- Ga₅AlN₆ (Cm), (010) plane strained biaxially by +0.8%: HSE06@PBE computed smallest direct gap 3.229 eV
- rock salt MgSe (Fm3̄m), +1.5% uniaxial deformation along [110], cell otherwise fixed: GW (G₀W₀@PBE) computed smallest direct gap 3.437 eV [experiment: unstrained MgSe (zinc blende, F-43m): band gap 4.05 eV (300 K)]
- defect chalcopyrite CdAl2Se4 (I-4), +1.6% biaxial strain in the (001) plane: TASK computed smallest direct gap 3.617 eV [experiment: unstrained CdAl2Se4 (I-4): band gap 2.95 eV (single crystal, 295 K, transmittance and reflectance)]
- LuYAl₂O₆ (P4/mmm): HSE06@PBE computed smallest direct gap 5.516 eV
- wurtzite ZnTe, (0001) plane strained biaxially by -1.5%: r²SCAN computed smallest direct gap 1.907 eV [experiment: ZnTe (P63mc): band gap 2.3 eV (nanostructure, micro-photoluminescence of single nanowires at room temperature)]
- Sr2PdO3 (Immm), +1.2% biaxial strain in the (001) plane: HSE06@PBE computed smallest direct gap 2.081 eV
- SnSiO₄ (I4₁/a): GGA-PBEsol computed smallest direct gap 1.502 eV
- SnGeF8, sheet: r²SCAN computed smallest direct gap 4.729 eV
- Na₂CdSnSe₄ (I4̄2m), constrained to the Na₂CdSnTe₄ lattice: HSE06@PBE computed smallest direct gap 2.101 eV
- Cd₄SSe₂Te (Pm), under biaxial strain of +2.25% in the (010) plane, other dimensions fixed: GGA-PBEsol computed smallest direct gap 0.185 eV
- MgSiO₃ perovskite: HSE06@PBE computed smallest direct gap 8.354 eV [experiment: MgSiO3 (enstatite, Pbca): band gap 8.8 eV (300 K, normal-incidence specular reflectance)]
- ZrSi₅Ge₅C (Cm): revPBE (remark: doubtful: the gap is so narrow that the bands may be crossed or inverted) computed smallest direct gap 0.358 eV